orthorhombic Cs2AuInCl6 (space group Pmn2_1) by MACE-MPA-0 (machine-learned potential) => frequency of the lowest Γ-point optical mode (negative values denote imaginary frequencies) -66.21 1/cm
BaMnSb2 (space group I4/mmm) by DFT (PBEsol) => mean atomic volume 28.8 Å³ per atom [measured: volume = 31.22 Å³/atom (diffraction)]